crystal; space group; system; theory; remark; result; lab value
CuPt-ordered InP0.5As0.5; R3m, #160; uniaxial [0001] strain of -1%; DFT-PBEsol; -; lowest optical phonon frequency at Γ (imaginary shown as negative) 44.95 1/cm; -
LiNiBO3; Cc, #9; -; PBE+U; -; E_f -2.22 eV atom⁻¹; -
ordered AlP0.375As0.625; Pm, #6; uniaxial [001] strain of -2.4%; DFT-PBEsol; -; "hole effective mass m_h* harmonically averaged over directions 0.282 m₀; elastic strain energy 5.161 meV per atom; uniaxial stress (tension positive) -3.086 GPa"; -
FeCoNi; Imm2, #44; -; SevenNet-l3i5 (machine-learned potential); -; B_0 219 GPa; FeCoNi (alloy, Fm-3m): bulk modulus = 177 GPa (from single-crystal sound velocities)
Gd3AlC; Pm-3m; -; revPBE; -; total magnetic moment per atom 4.27 μ_B/atom; -
FeMnO2; C2/m; -; DFT-PBEsol; -; mean atomic volume 9.9 A^3/atom; -
NbCl5; Cmcm; -; PBE+D3(BJ); -; E_f -0.94 eV atom⁻¹; NbCl5 (C2/m): formation enthalpy = -797.1 kJ/mol, or -1.377 eV/atom (298 K)
BaHg2CTe; P3m1, #156; -; PET-MAD-S 1.6 (machine-learned potential); without LO-TO splitting; maximum zone-center phonon frequency (no LO-TO splitting) 408 1/cm; -
Cs2LiGaCl6; Fm-3m, #225; -; DFT-PBEsol; -; electron effective mass m* 0.48 m₀; -
AuIn4; C2/m, #12; uniaxial [010] strain of -0.8%; DFT-PBEsol; -; "longest Au–neighbour distance in the first coordination sphere 2.806 Å; average lateral strain 0.217 %"; -
ZnS; P6_3/mmc, #194; -; DFT (r2SCAN); -; mean atomic volume 16.4 A^3/atom; ZnS (10-layer polytype, P63mc): volume = 19.76 Å³/atom (diffraction)
NbMo2N3; P-3m1, #164; -; MACE-MPA-0 (machine-learned potential); -; lowest optical phonon frequency at Γ (imaginary shown as negative) 72.68 1/cm; -
α-quartz SiO2; -; (0001) plane strained biaxially by -1%; PBE+D3(BJ); -; mean atomic volume 12.4 A^3/atom; unstrained SiO2 (P3121): volume = 12.58 Å³/atom (diffraction)
ordered Si0.5Ge0.5; C2/c, #15; -; DFT (r2SCAN); -; mean atomic volume 19.6 A^3/atom; -
SnPtSe4; P2_1/m, #11; -; DFT (LDA); -; E_f -0.37 eV atom⁻¹; -
Y4Sb2Se3; P-43m; -; DFT-PBE; -; "density 4.214 g/cm3; mean nearest-neighbor separation 2.897 Å; unit-cell parameter a 6.907 Å; mean Se-site bond distance (CN = 4) 2.938 Å"; -